Within MACE-MPA-0 (machine-learned potential), VB₂ (vanadium boride) in R3̄m is found to have a lowest zone-center optical phonon frequency (negative if imaginary) of 242.3 cm⁻¹.
Within PBEsol, Cs₂BaSrCl₆ (cesium barium strontium chloride) in P4/m is found to have an electron effective mass m* of 0.42 m_e.
intermetallic TaVMoRu in P4mm (+0.5% (100) biaxial strain) was studied in r²SCAN+SOC, where its calculated band-gap energy equals 0.00 eV.
AgAlS2 in P3m1 (-1.6% biaxial strain in the (11-20) plane) was studied in PBEsol, where its volume equals 17.6 Å³/atom. As measured, unstrained AgAlS2 (P3m1) has a volume of 18.14 Å³/atom (diffraction).
SrCaF4 in P4/mmm (1 + 1 superlattice) was studied in DD-RSH-CAM, where its calculated band-gap energy equals 13.18 eV.
BaSrCa2P2O in I4mm (+1% uniaxial strain along [001]) was studied in TM, where its strain energy E_s equals 0.608 meV per atom and its applied uniaxial stress (σ > 0 for tension) equals 0.898 GPa.
Within r2SCAN, Sc2TiRh3 in P4/mmm is found to have a D(E) averaged from about 0.2 eV below to about 0.2 eV above E_F of 0.676 states/eV per atom, a polarization-averaged intraband plasma energy of 4.426 eV, an in-plane Drude plasma frequency of 3.906 eV, an intraband plasma frequency ω_p (E ∥ c) of 5.316 eV, a directionally averaged resistivity–mean free path product of 10.99 10⁻¹⁶ Ω m² and an in-plane ρ_0 × λ (⊥ c) of 13.10 10⁻¹⁶ Ω m².
Within rev-vdW-DF2, GaTe in R-3m (+1.5% uniaxial strain along [11-20]) is found to have a calculated band-gap energy of 0.00 eV. Experiment gives unstrained GaTe (monoclinic layered, C2/m) a band gap of 1.66 eV (photoluminescence).
Within SevenNet-l3i5 (machine-learned potential), intermetallic TiMnPt₂ in I4/mmm is found to have a G_VRH of 53.12 GPa, an E_Hill of 144.6 GPa, a C11 of 209.5 GPa, a C12 of 123.2 GPa, a C13 of 166.1 GPa and a C33 of 294.2 GPa.
Ag4OSe in P4mm was studied in r2SCAN, where its direction-averaged hole mass m_h (harmonic mean) equals 0.513 m_e.
Within PBEsol, Ti2RhPtSi2 in P-6m2 (on the lattice of Ti2RhPtGa2) is found to have a lowest zone-center optical phonon frequency (negative if imaginary) of 109.5 cm⁻¹.
Within r²SCAN+rVV10, K in Im3̄m (-2% (001) biaxial strain) is found to have a calculated band-gap energy of 0.00 eV. Measurements on unstrained K (bcc, Im-3m) find a band gap of 0 eV (a metal, no gap).